CsRbO2 (Imm2); DFT-r2SCAN; atomic volume: 24.3 A^3/atom
ordered Cd₀.₅Zn₀.₅ (P-6m2, No. 187), (11-20) slab, 5.8 Å film; PW91; electron work function: 3.86 eV
Cd₃SSe₂ (Imm2, No. 44), (010) slab, 12.7 Å film; DFT-PBEsol; theoretical smallest valence-to-conduction band gap at the same k-point: 1.231 eV
KZn₂Ga₂ (P4/nmm, No. 129), (100) slab, 6.7 Å film; DFT-PBE; mean nearest-neighbor separation: 2.750 Å; vertical distance between the film's topmost and bottommost nuclei: 5.039 Å; minimum atomic pair distance r_min: 2.433 Å
MnS (R-3m, No. 166), neutral missing Mn atom, 28-atom cell; DFT-r2SCAN (remark: doubtful: the moment doesn't fit the electron count, so bands are partly filled on this k-mesh); total magnetic moment per cell: 3.24 Bohr magnetons; highest spin magnetic moment among all atomic sites: 4.279 Bohr magnetons
MoB₂ (P6₃/mmc, No. 194); DFT-PBE (remark: doubtful: it includes the strain energy of another functional's geometry); ΔE_f: -0.34 eV atom⁻¹; vs experimental value: MoB2 (hexagonal, P6/mmm): formation enthalpy -96.3 kJ/mol, or -0.333 eV/atom (298 K)
Ge₄Si₃C (P3m1, No. 156), (11-20) slab, 7.6 Å film; PW91; ionization potential: 4.74 eV
TiO₂ (Pnma, No. 62), (010) slab, 9.2 Å film; RPBE+U; ionization potential: 7.13 eV; vs experimental value: TiO2 (anatase, I41/amd): ionisation energy 7.3 eV (valence band maximum relative to vacuum)
zinc-blende GaAs; DFT-PBEsol; polycrystalline longitudinal elastic wave velocity v_l: 4.924 km/s; speed of sound (shear waves, polycrystal): 2.829 km/s; Debye temperature from elastic wave velocities: 328.8 K; vs experimental value: longitudinal speed of sound 5.24 km/s, transverse speed of sound 3.35 km/s (300 K), Debye temperature 340 K (zincblende)
α-SnO (P4/nmm); optB88-vdW; atomic volume: 19.1 A^3/atom; vs experimental value: volume 17.46 Å³/atom (diffraction)
Sb₂Se₂Te (R-3m, No. 166); PBE+D3(BJ); ΔE_f: -0.19 eV atom⁻¹
zinc-blende InAs (F-43m); PET-OMat-S (machine-learned potential); polycrystalline longitudinal elastic wave velocity v_l: 3.974 km/s; speed of sound (shear waves, polycrystal): 2.219 km/s; Debye temperature from elastic wave velocities: 237.5 K; vs experimental value: longitudinal speed of sound 4.28 km/s, transverse speed of sound 2.35 km/s, Debye temperature 249 K (sphalerite)
CsBC₇ (Amm2, No. 38), neutral missing B atom, 36-atom cell; PW91; total magnetic moment per cell: 1 Bohr magnetons; highest spin magnetic moment among all atomic sites: 0.453 Bohr magnetons
rock-salt InP, (110) slab, 5.9 Å film; DFT-PBEsol; electron work function: 4.72 eV; vs experimental value: InP (F-43m): work function 4.65 eV ((110) face)
ordered Ga₀.₅Al₀.₅N (R3m, No. 160), (11-20) slab, 6.3 Å film; DFT-HSE06; electron affinity χ: 3.16 eV
ordered W₀.₅Mo₀.₅Si₂ (Cmmm, No. 65), neutral missing W atom, 48-atom cell, from the pure elements; DFT-PBEsol (remark: doubtful: it includes the strain energy of another functional's geometry); defect formation energy: 3.24 eV
AgCuAl6 (Pmmm), Pd substituting for Cu, 1 in 4; DFT-PBE (remark: doubtful); mean density of states in a window of roughly ±0.4 eV centred on E_F: 0.314 states/eV per atom
LiCuHf₂Se₅ (Cmcm, No. 63); DFT-PBE; atomic volume: 23.7 A^3/atom
CdAg (P-6m2), (11-20) surface, 6.0 Å film; PBE+D3; electron work function: 4.09 eV
TaW (Cmmm, No. 65), (010) slab, 13.9 Å film; DFT-PBE; mean density of states in a window of roughly ±0.2 eV centred on E_F: 0.848 states/eV per atom
orthorhombic Sb₂Se₃ (Pnma, No. 62), freestanding sheet, 1 layer; DFT (LDA); electron affinity χ: 4.73 eV; vs experimental value: Sb2Se3 (Pnma): electron affinity 4.15 eV
NiAgCu2 (P21/m), (010) surface, 7.9 Å film; DFT-PBEsol; mean nearest-neighbor separation: 2.442 Å; vertical distance between the film's topmost and bottommost nuclei: 7.105 Å; minimum atomic pair distance r_min: 2.356 Å
ZnInAlO₄ (R3m, No. 160), (11-20) slab, 6.6 Å film; DFT-r2SCAN; electron affinity χ: 4.08 eV
MgSc₂Ga₂ (P4/mbm, No. 127), (100) slab, 14.5 Å film; DFT-r2SCAN (remark: doubtful: it includes the strain energy of another functional's geometry); surface energy γ: 1.56 J m-2
LiAlPI (R3m, No. 160), Li-site Zn, 1 in 7; DFT (LDA); substitution energy: -0.07 eV
Ta₂NbN₃ (Amm2, No. 38), (010) slab, 8.8 Å film; DFT-PBEsol; mean nearest-neighbor separation: 2.143 Å; vertical distance between the film's topmost and bottommost nuclei: 7.168 Å; minimum atomic pair distance r_min: 2.036 Å
Mg₂SnS₃ (P-3m1, No. 164), (10-10) slab, 6.6 Å film; WC; theoretical band-gap energy: 2.15 eV
AlInCO (P3m1), (11-20) surface, 6.9 Å film; MACE-MPA-0 (machine-learned potential); surface energy γ: 0.39 J m-2
AuTe₂I (Pmma, No. 51); PET-OMAD-S (machine-learned potential); atomic volume: 29.9 A^3/atom; vs experimental value: volume 30.24 Å³/atom (diffraction)
face-centered cubic Ir, substitutional Mn atom, 1 in 27; PET-OMat-S (machine-learned potential); substitution energy: -0.70 eV
Mo₃CrN₄ (P-6m2, No. 187), neutral Cr-on-Mo antisite (site 1 of 2), 32-atom cell; DFT-PBE (remark: doubtful); mean density of states in a window of roughly ±0.4 eV centred on E_F: 0.585 states/eV per atom
GaAlO3 (Cm); PBEsol+D3(BJ) (remark: doubtful: it includes the strain energy of another functional's geometry); ΔE_f: -2.48 eV atom⁻¹